Computed values

We ran HSE06 on half-Heusler TiNiGe [F-43m] and found that its calculated Eg (direct) is 1.856 eV and its hole eff. mass (directional harmonic avg.) is 0.717 m₀. We ran SOGGA on NbMnFe [Imma] (+2% [100] uniaxial strain, lateral dimensions fixed) and found that its density of electronic states g(E) within roughly 0.2 eV on either side of the Fermi level is 1.359 states/eV per atom. We ran r2SCAN on Be2SnGeAs4 [I-4] and found that its calculated band gap is 0.94 eV. When In2BiSb [P-4m2] is calculated with LDA, the shear modulus (VRH average) is 17.91 GPa, the isotropic Young's modulus in the Voigt–Reuss–Hill (VRH) scheme is 47.18 GPa, the C11 is 69.88 GPa, the C12 is 24.79 GPa, the C13 is 34.82 GPa and the C33 is 58.94 GPa. When Pb6SiO8 [F-43m] is calculated with PBEsol, the hole eff. mass (directional harmonic avg.) is 2.099 m₀. We ran SevenNet-0 (machine-learned potential) on Au2CdSiSe4 [I-42m] and found that its atomic volume is 26.3 Å^3/atom. When Sr2CdZnO2Se2 [P3m1] is calculated with MACE-MPA-0 (machine-learned potential), the C44 is 18.89 GPa, the ν_VRH is 0.309, the polycrystalline longitudinal sound velocity is 3.900 km/s, the shear sound speed (polycrystalline) is 2.052 km/s and the Debye temperature from elastic wave velocities is 242.1 K. We ran r2SCAN on YGeNO2 [Imma] and found that its hole eff. mass (directional harmonic avg.) is 0.758 m₀. When BaAs3 [C2/m] (under uniaxial strain of -1% in the [001] direction) is calculated with AM05, the density of electronic states g(E) within roughly 0.2 eV on either side of the Fermi level is 0.105 states/eV per atom, the E_strained − E_unstrained is 0.427 meV atom⁻¹ and the uniaxial stress (+ tensile, − compressive) is -0.513 GPa. Experiment gives TiPd3 (Pm-3m) a volume of 13.94 Å³/atom (diffraction). When L12 TiPd3 is calculated with LDA, the atomic volume is 14.1 Å^3/atom. We ran LDA on SnMo2Se8 [P-3m1] and found that its calculated band gap is 0.00 eV. We ran PBEsol on Mg3ZnO4 [Pmmm] (-1% biaxial strain in the (100) plane) and found that its atomic volume is 9.3 Å^3/atom. When Na4AlGaF10 [C2/m] (+3.6% shear strain between [100] and [010]) is calculated with LDA, the calculated band gap is 5.56 eV. We ran LDA on Al4NPAs2 [P-4m2] and found that its atomic volume is 17.9 Å^3/atom. When PbAs4Se7 [P-3m1] is calculated with r²SCAN0, the calculated Eg (direct) is 1.422 eV. When Sr3Zn6Al3SiGe2 [C2] is calculated with PET-OMat-S (machine-learned potential), the enthalpy of formation is -0.35 eV/atom. When γ-brass Au9In4 is calculated with r²SCAN+SOC, the density of electronic states g(E) within roughly 0.4 eV on either side of the Fermi level is 0.208 states/eV per atom. When HgCd5S4Te2 [P3m1] is calculated with MACE-MPA-0 (machine-learned potential), the enthalpy of formation is -0.50 eV/atom. We ran r²SCAN+D3(BJ) on BrI [F-43m] and found that its density of electronic states g(E) within roughly 0.2 eV on either side of the Fermi level is 2.505 states/eV per atom, its average electron speed at the Fermi level is 2.179 10⁵ m/s and its energy relative to the Cmcm phase is 746.1 meV atom⁻¹. We ran r2SCAN on KRbLiHgF6 [I-4m2] and found that its atomic volume is 14.8 Å^3/atom. When La4ZnAg2Ga [R-3m] (100% unlike-species pairs, R-3m ordering) is calculated with r2SCAN, the a-axis length is 5.367 Å, the unit-cell parameter c is 26.33 Å, the density ρ is 6.875 g/cm^3 and the ⟨dNN⟩ is 3.260 Å. When Pb2Zn2S3Te [Amm2] (at 2 GPa) is calculated with SCAN0, the calculated Eg (direct) is 2.379 eV. When Na2ScTiS4 [P2/m] is calculated with PBEsol+U+SOC (remark: doubtful: the run may have ended in a false, metastable or unconverged electronic or spin state), the density of electronic states g(E) within roughly 0.2 eV on either side of the Fermi level is 0.384 states/eV per atom. When MgCd3SeTe3 [P3m1] (-3.6% biaxial strain in the (0001) plane) is calculated with PBEsol, the absorption edge at α = 10 μm⁻¹ is 2.495 eV, the reflectance at 589 nm is 26.96 %, the refractive index at a wavelength of 589 nm is 3.120, the extinction coefficient at 589 nm is 0.336, the refractive index at a wavelength of 193 nm is 1.469 and the extinction coefficient at 193 nm is 2.184.